Compound, Symmetry, Case, Functional, Remark, Result, observed
tetragonal KCuVN₂, "P-4m2, #115", "-1.5% biaxial strain in (001), no Poisson relaxation", r2SCAN, doubtful, net moment 0.2 μB/atom, -
orthorhombic Hf₃VO₈, "Cmmm, #65", in the Hf₃ZrO₈ lattice, PBEsol, -, net moment 0.1 μB/atom, -
orthorhombic MgZnO₂, "Pmn2₁, #31", "+3% [001] uniaxial strain, lateral dimensions fixed", PBE, -, mean distance to the nearest neighbour 2.007 Å; shortest distance from Zn to its first shell of neighbours 2.013 Å; longest distance from Zn to its first shell of neighbours 2.043 Å, -
trigonal SbBN₂, "P-3m1, #164", -, rev-vdW-DF2, -, lowest optical phonon at the zone centre (negative if imaginary) 10.46 cm⁻¹, -
monoclinic HfO2, P21/c, -4.5% biaxial strain in the (010) plane, WC, -, mean electron mass 1.04 m_e, -
TiMoNi2Si4, P2/m, -, PBE, -, calculated band gap 0.0 eV, -
Sb₂SeTe₂, -, two-dimensional crystal, PBE, -, mean electron mass 0.10 m_e, -
tetragonal PbSrHf₂O₆, "P4mm, #99", -, PBE, -, energy of formation -2.9 eV/atom, -
sillimanite (Al₂SiO₅), "Pnma, #62", -, PBEsol, -, volume 10 Å³/atom, volume = 10.35 Å³/atom (diffraction)
monoclinic PtNiSi₂, "Pm, #6", shear strain of +3% between the [100] and [010] directions, PET-OMat-S (machine-learned potential), -, energy relative to the unstrained cell 2.846 meV/atom; shear stress 2.380 GPa, -
MgCdZn3O5, R3m, -, MACE-MPA-0+D3(BJ) (machine-learned potential), -, energy of formation -1.7 eV/atom, -
HfSSe, -, sheet, HSE03, -, calculated smallest direct gap 2.229 eV, -
α-quartz SiO₂, -, +2% equibiaxial strain in (0001), PBEsol, -, "energy relative to the unstrained cell 1.618 meV/atom; mean in-plane stress, positive in tension 1.380 GPa", -
tetragonal FeNi₂Ge, "P4/mmm, #123", "+2% biaxial strain in (001), no Poisson relaxation", SevenNet-0 (machine-learned potential), not the ground state, "energy relative to the unstrained cell 7.202 meV/atom; mean in-plane stress, positive in tension 4.745 GPa", -
Hf3NbO8, Pm-3m, -, SCAN, -, calculated band gap 0.0 eV, -
monoclinic Sr₂Co₂O₅, "Cc, #9", -, PBE+U, -, lattice constant a 16.79 Å; lattice constant b 5.648 Å; lattice constant c 5.500 Å; β of the conventional cell 108.9 °, -
tetragonal B₇N₆As, "I-4m2, #119", -, PBE, doubtful: it includes the strain energy of another functional's geometry, energy of formation -0.7 eV/atom, -
orthorhombic TiVO₄, "Pnc2, #30", -3.6% equibiaxial strain in (100), LDA+U, -, largest spin moment on one atom 0.983 μB, -
GeSi11, Pmm2, -, MACE-MPA-0 (machine-learned potential), -, elastic Debye temperature 523.6 K, -
tetragonal BaFe₂HfO₆, "P4/mmm, #123", -, PW91, -, density of states within about 0.2 eV of the Fermi level 0.472 states/eV per atom; spin polarisation near the Fermi level -57.50 %; largest spin moment on one atom 2.309 μB, -
orthorhombic PbSi₂C₂Sn, "Imm2, #44", -, r2SCAN, -, density of states within about 0.2 eV of the Fermi level 0.266 states/eV per atom, -
triclinic Li₂NiW₂O₈, "P-1, #2", "-1.5% biaxial strain in (010), no Poisson relaxation", PBEsol, -, net moment 0.2 μB/atom, -
tetragonal CoAl₃, "P4/mmm, #123", +2.4% equibiaxial strain in (001), LDA, -, lowest optical phonon at the zone centre (negative if imaginary) 105.1 cm⁻¹, -
orthorhombic PtPdSi₂, "Pmc2₁, #26", uniaxial strain ∥ [010]: +0.75%, MACE-MPA-0 (machine-learned potential), -, "energy relative to the unstrained cell 0.408 meV/atom; uniaxial stress, positive in tension 1.159 GPa", -